Simulation summary

HSE06 gives orthorhombic Ca2RhCuGa (#44) (P = 1 GPa) (remark: without LO-TO splitting) a highest zone-center phonon of 235 cm⁻¹.
HSE06 gives Ta7Mo (P4/mmm) (remark: without LO-TO splitting) a highest zone-center phonon of 205 cm⁻¹.
MACE-MPA-0 (machine-learned potential) gives γ′-Pt3Al (-2.25% strain along [111], no Poisson relaxation) (remark: without LO-TO splitting) a highest zone-center phonon of 218 cm⁻¹.
PBEsol predicts that orthorhombic Pb2MgSSe2 (#44) (constrained to the Pb2CdSSe2 lattice) (remark: without LO-TO splitting) has a highest zone-center phonon of 208 cm⁻¹.
PET-OMat-S (machine-learned potential) predicts that NaLi3B2F10 (C2/m) (+1% biaxial strain in the (001) plane, other dimensions held) (remark: without LO-TO splitting) has a highest zone-center phonon of 1048 cm⁻¹.
PBEsol gives orthorhombic TaCr2N (#65) (remark: without LO-TO splitting) a highest zone-center phonon of 661 cm⁻¹.
r²SCAN+D3(BJ)-ATM predicts that trigonal MgZn5O6 (#164) (remark: without LO-TO splitting) has a highest zone-center phonon of 623 cm⁻¹.
PET-OMAD-S (machine-learned potential) predicts that monoclinic BiScS3 (#11) (remark: without LO-TO splitting) has a highest zone-center phonon of 339 cm⁻¹.
SevenNet-0 (machine-learned potential) gives tetragonal TiTaCo2Ge2 (#99) (remark: doubtful: it relaxed to a cell whose proportions differ from the given one's by over 8%; without LO-TO splitting) a highest zone-center phonon of 258 cm⁻¹.
HSE06 gives tetragonal LaRhNiGa2 (#119) (remark: without LO-TO splitting) a highest zone-center phonon of 260 cm⁻¹.
MACE-MPA-0 (machine-learned potential) predicts that zinc-blende CdS (F-43m) (remark: without LO-TO splitting) has a highest zone-center phonon of 207 cm⁻¹. Experimentally, CdS (F-43m) has a highest zone-centre phonon of 246 cm⁻¹ (film, 4.1 nm, 100 K, in situ resonant Raman).
vdW-DF gives CaPdO3 (C2/m) (remark: without LO-TO splitting) a highest zone-center phonon of 589 cm⁻¹.
HSE06 gives Mg6ZnAl (Pm-3) (remark: without LO-TO splitting) a highest zone-center phonon of 383 cm⁻¹.
HSE06 gives B19 VPt (Pmma) (+1.5% uniaxial strain along [001]) (remark: without LO-TO splitting) a highest zone-center phonon of 231 cm⁻¹.
PET-OMAD-S (machine-learned potential) gives orthorhombic Au2AgCu (#65) (remark: without LO-TO splitting) a highest zone-center phonon of 199 cm⁻¹.
HISS predicts that tetragonal V2Mn (#139) (biaxial ε∥ = -0.5%, (110) plane) (remark: without LO-TO splitting) has a highest zone-center phonon of 428 cm⁻¹.
PBEsol predicts that monoclinic Ta3Mo2WB6 (#5) (remark: without LO-TO splitting) has a highest zone-center phonon of 692 cm⁻¹.
PET-OMat-S (machine-learned potential) predicts that monoclinic InGa2Al2Sb5 (#8) (remark: without LO-TO splitting) has a highest zone-center phonon of 301 cm⁻¹.
optPBE-vdW predicts that cubic Ba2LuPO6 (#225) (+1.6% biaxial (001) strain at constant perpendicular cell length) (remark: without LO-TO splitting) has a highest zone-center phonon of 684 cm⁻¹.
PBEsol gives ScTe (P63/mmc) (at 3 GPa) (remark: without LO-TO splitting) a highest zone-center phonon of 249 cm⁻¹.
rigid-ion Morse (force field) gives monoclinic Sc2TiSnO7 (#8) (remark: doubtful: it relaxed to a cell whose proportions differ from the given one's by over 8%; without LO-TO splitting) a highest zone-center phonon of 932 cm⁻¹.
HSE06 predicts that trigonal Cu3O (#162) (P = 12 GPa) (remark: without LO-TO splitting) has a highest zone-center phonon of 499 cm⁻¹.
MACE-MPA-0 (machine-learned potential) predicts that monoclinic In6P3SbAs2 (#8) (remark: without LO-TO splitting) has a highest zone-center phonon of 303 cm⁻¹.
HISS+SOC gives LiBiCl6 (P312) (remark: without LO-TO splitting) a highest zone-center phonon of 304 cm⁻¹.
r2SCAN predicts that trigonal ZnCd2Se3 (#156) (-3% strain along [0001], no Poisson relaxation) (remark: without LO-TO splitting) has a highest zone-center phonon of 240 cm⁻¹.
PBEsol predicts that In2Ga2As3Sb (R3m) (remark: without LO-TO splitting) has a highest zone-center phonon of 248 cm⁻¹.
PBEsol gives rhombohedral Sc2S3 (scandium(III) sulfide) (#148) (P = 1 GPa) (remark: without LO-TO splitting) a highest zone-center phonon of 356 cm⁻¹.
PBEsol predicts that K2TlTaSe4 (I-42m) (-2.4% biaxial strain in the (001) plane) (remark: without LO-TO splitting) has a highest zone-center phonon of 271 cm⁻¹.
HSE06 gives tetragonal RuAu (#129) (remark: without LO-TO splitting) a highest zone-center phonon of 268 cm⁻¹.
HSEsol predicts that wurtzite cadmium selenide (#186) (biaxial ε∥ = +2%, (10-10) plane) (remark: without LO-TO splitting) has a highest zone-center phonon of 183 cm⁻¹.
MACE-MPA-0 (machine-learned potential) predicts that antiperovskite Mn3AgN (Pm-3m) (remark: not the ground state; without LO-TO splitting) has a highest zone-center phonon of 550 cm⁻¹.
PBEsol gives Sr2CaPd3Si6 (C2/m) (remark: without LO-TO splitting) a highest zone-center phonon of 332 cm⁻¹.